Simulation summary

| Formula | Space group | System | Functional | Remark | Result | expt. |
|---|---|---|---|---|---|---|
| triclinic AgGeSiP3 | #1 | - | HSE06 | - | volume 20.1 Å³/atom | - |
| monoclinic Cu2CdGeSe3Te | #8 | uniaxially strained by -1% along [010] | MACE-MPA-0 (machine-learned potential) | - | lowest optical phonon at the zone centre (negative if imaginary) 46.15 cm⁻¹ | - |
| monoclinic NaPS2 | #15 | - | PBEsol | doubtful | lowest optical phonon at the zone centre (negative if imaginary) -37.46 cm⁻¹ | - |
| hcp Ru | P63/mmc | - | LAK | - | volume 14.1 Å³/atom | volume 13.55 Å³/atom (diffraction) |